DFT results

r²SCAN run on monoclinic As₂CaCuO₇ [P2₁/c, No. 14] finished: largest atomic moment = 0.70 μB, magnetisation = 0.00 T, lead of parallel spins over the best other order = -13 meV per magnetic atom
r²SCAN run on rhombohedral cerium yttrium oxide (Ce₆YO₁₂) [R3̄, No. 148] (remark: the magnetic order is undecided) finished: largest atomic moment = 0.48 μB, magnetisation = 0.12 T, lead of parallel spins over the best other order = 4 meV per magnetic atom
r²SCAN run on tetragonal Co-Ir compound CoIr₃ [I4/mmm, No. 139] finished: largest atomic moment = 2.09 μB, magnetisation = 0.57 T, size of the spin polarisation at Fermi level = 22 %, lead of parallel spins over the best other order = 76 meV per magnetic atom
r²SCAN run on ZrNb2Fe9 [R-3m] finished: largest atomic moment = 2.63 μB, magnetisation = 1.32 T, size of the spin polarisation at Fermi level = 18 %, lead of parallel spins over the best other order = 23 meV per magnetic atom
r²SCAN run on triclinic lanthanum gallium zirconium oxide (La₇Ga₁₆ZrO₃₆) [P1, No. 1] (remark: the magnetic order is undecided) finished: largest atomic moment = 0.08 μB, magnetisation = 0.02 T
r²SCAN run on monoclinic barium cobalt oxide (BaCoO₃) [C2/m, No. 12] finished: largest atomic moment = 0.80 μB, magnetisation = 0.18 T, lead of parallel spins over the best other order = 4 meV per magnetic atom; vs experimental value: BaCoO3 (P63/mmc): ordered moment 0.53 μB (for Co, by neutron diffraction, on a powder)
r²SCAN run on ScNiBiO [P4/nmm] (remark: the magnetic order is undecided) finished: largest atomic moment = 0.27 μB, magnetisation = 0.05 T, size of the spin polarisation at Fermi level = 43 %, lead of parallel spins over the best other order = 0.0 meV per magnetic atom
r²SCAN run on Sc4O [Cmce] (remark: the magnetic order is undecided) finished: largest atomic moment = 0.23 μB, magnetisation = 0.30 T, size of the spin polarisation at Fermi level = 50 %, lead of parallel spins over the best other order = 3 meV per magnetic atom
r²SCAN run on monoclinic Mn-Pt compound Mn₃Pt₇ [C2/m, No. 12] finished: largest atomic moment = 4.11 μB, magnetisation = 0.00 T, size of the spin polarisation at Fermi level = 0.00 %, lead of parallel spins over the best other order = -67 meV per magnetic atom
r²SCAN+U run on orthorhombic manganese vanadium oxide (MnVO₄) [Cmcm, No. 63] finished: largest atomic moment = 3.37 μB, magnetisation = 0.00 T, lead of parallel spins over the best other order = -41 meV per magnetic atom
r²SCAN run on triclinic Ag₁₆Cd₇MoO₃₂Si₈ [P1, No. 1] finished: largest atomic moment = 1.04 μB, magnetisation = 0.00 T, lead of parallel spins over the best other order = -3 meV per magnetic atom
r²SCAN+rVV10 run on orthorhombic strontium iron oxide (Sr₂Fe₂O₅) [Pbam, No. 55] finished: largest atomic moment = 3.54 μB, magnetisation = 0.00 T, lead of parallel spins over the best other order = -397 meV per magnetic atom; vs experimental value: Sr2Fe2O5 (Pnma): ordered moment 4.5 μB (for Fe, 77 K)
r²SCAN+U run on cubic iron fluoride (FeF₃) [Fd3̄m, No. 227] finished: largest atomic moment = 4.10 μB, magnetisation = 0.00 T, lead of parallel spins over the best other order = -84 meV per magnetic atom; vs experimental value: ordered moment 3.32 μB (pyrochlore, for Fe, neutron diffraction); FeF3 (R-3c): saturation magnetisation 0.004 T (300 K, weak net moment of antiferromagnet)
r²SCAN run on monoclinic Sc-Ni-Cu compound Sc₈NiCu₂ [C2/m, No. 12] (remark: the magnetic order is undecided) finished: largest atomic moment = 0.49 μB, magnetisation = 0.09 T, size of the spin polarisation at Fermi level = 47 %
r²SCAN+rVV10 run on hexagonal cobalt niobium selenide (CoNb₃Se₈) [P6̄m2, No. 187] (remark: the magnetic order is undecided) finished: largest atomic moment = 1.24 μB, magnetisation = 0.00 T, size of the spin polarisation at Fermi level = 0.00 %, lead of parallel spins over the best other order = -11 meV per magnetic atom
r²SCAN run on tetragonal Mo-Ni compound MoNi₈ [I4/mmm, No. 139] finished: largest atomic moment = 0.35 μB, magnetisation = 0.21 T, size of the spin polarisation at Fermi level = 53 %, lead of parallel spins over the best other order = 10 meV per magnetic atom
r²SCAN run on Ga8RuTa7F48 [P1] (remark: the magnetic order is undecided) finished: largest atomic moment = 1.58 μB, magnetisation = 0.03 T, lead of parallel spins over the best other order = 0.0 meV per magnetic atom
r²SCAN run on monoclinic Ce₃GeTe₂ [C2/m, No. 12] (remark: the magnetic order is undecided) finished: largest atomic moment = 1.05 μB, magnetisation = 0.07 T, size of the spin polarisation at Fermi level = 17 %, lead of parallel spins over the best other order = -8 meV per magnetic atom
r²SCAN run on triclinic Al₂₀Gd₁₂O₄₇S [P1, No. 1] (remark: the magnetic order is undecided) finished: largest atomic moment = 6.87 μB, magnetisation = 0.18 T, lead of parallel spins over the best other order = -1 meV per magnetic atom
r²SCAN+U run on orthorhombic MnO₄P [Pnma, No. 62] finished: largest atomic moment = 3.31 μB, magnetisation = 0.70 T, lead of parallel spins over the best other order = 4 meV per magnetic atom
r²SCAN+rVV10 run on monoclinic titanium aluminum bismuth antimonide (TiAl₃₁Bi₁₆Sb₁₆) [C2, No. 5] (remark: the magnetic order is undecided) finished: largest atomic moment = 0.94 μB, magnetisation = 0.01 T
r²SCAN+U run on triclinic yttrium zinc vanadium oxide (YZn₁₅V₁₆O₄₈) [P1, No. 1] (remark: the magnetic order is undecided) finished: largest atomic moment = 1.38 μB, magnetisation = 0.23 T, lead of parallel spins over the best other order = 0.0 meV per magnetic atom
r²SCAN run on cubic titanium aluminum antimonide (Ti₆AlSb) [Pm3̄, No. 200] finished: largest atomic moment = 0.79 μB, magnetisation = 0.58 T, size of the spin polarisation at Fermi level = 0.00 %, lead of parallel spins over the best other order = 7 meV per magnetic atom
r²SCAN run on monoclinic GdMnO₆Te [C2/c, No. 15] finished: largest atomic moment = 6.86 μB, magnetisation = 0.00 T, lead of parallel spins over the best other order = -1 meV per magnetic atom
r²SCAN+rVV10 run on cubic gadolinium indium nitride (Gd₃InN) [Pm3̄m, No. 221] finished: largest atomic moment = 7.01 μB, magnetisation = 2.23 T, size of the spin polarisation at Fermi level = 52 %, lead of parallel spins over the best other order = 14 meV per magnetic atom
r²SCAN+U run on triclinic CoLi₂O₂₀P₄Ti₄ [P1, No. 1] (remark: the magnetic order is undecided) finished: largest atomic moment = 2.60 μB, magnetisation = 0.10 T, lead of parallel spins over the best other order = 0.0 meV per magnetic atom
r²SCAN run on Ni3Sn-type InSc₃ finished: largest atomic moment = 0.46 μB, magnetisation = 0.24 T, size of the spin polarisation at Fermi level = 80 %, lead of parallel spins over the best other order = 12 meV per magnetic atom; vs experimental value: ordered moment 0.051 μB (for Sc, magnetisation), saturation moment per atom 0.038 μB (approximate)
r²SCAN run on cubic Zr-Os compound Zr₆₃Os [Im3̄m, No. 229] (remark: the magnetic order is undecided) finished: largest atomic moment = 0.36 μB, magnetisation = 0.01 T, size of the spin polarisation at Fermi level = 4 %
r²SCAN run on rhombohedral Ni-Pt compound Ni₃Pt₄ [R3, No. 146] finished: largest atomic moment = 1.01 μB, magnetisation = 0.51 T, size of the spin polarisation at Fermi level = 63 %, lead of parallel spins over the best other order = 82 meV per magnetic atom
r²SCAN run on orthorhombic plutonium ruthenium boride (PuRuB₂) [Pnma, No. 62] finished: largest atomic moment = 4.20 μB, magnetisation = 1.00 T, size of the spin polarisation at Fermi level = 65 %, lead of parallel spins over the best other order = 13 meV per magnetic atom
r²SCAN+U run on Gd2FeSbO7 [Imma] (remark: the magnetic order is undecided) finished: largest atomic moment = 6.85 μB, magnetisation = 0.00 T, lead of parallel spins over the best other order = -21 meV per magnetic atom
r²SCAN run on orthorhombic yttrium aluminum tungsten oxide (Y₁₁Al₂₀WO₄₈) [F222, No. 22] finished: largest atomic moment = 1.60 μB, magnetisation = 0.04 T